Computed values

At the DFT-PBEsol level, TiNbSe4 [R-3m] shows a volume of 18.8 Å³ per atom. At the SevenNet-0 (machine-learned potential) level, GaBAl2N4 [P3m1, trigonal] shows a volume of 9.8 Å³ per atom. At the DFT-r2SCAN level, Pb2SnTiO6 [P4mm] shows a volume of 13.3 Å³ per atom. According to DFT-PBEsol, t-hafnium(IV) oxide has a volume of 10.9 Å³ per atom. When HfO2 (P21/c) is measured, the volume is 11.53 Å³/atom (diffraction). At the MACE-MPA-0 (machine-learned potential) level, yttrium orthotantalate [P21, monoclinic] shows a volume of 12.3 Å³ per atom. Experiment gives YTaO4 (P2/c) a volume of 12.21 Å³/atom (diffraction). According to DFT (LDA), ZnCu2SiTe4 [I-42m, tetragonal] has a volume of 25.1 Å³ per atom. According to DFT-r2SCAN, AgLa3GeS7 [P63, hexagonal] (+1% equibiaxial strain in (0001)) has a volume of 23.6 Å³ per atom. At the DFT-PBEsol level, TaTi5C6 [C2/m, monoclinic] shows a volume of 10.1 Å³ per atom.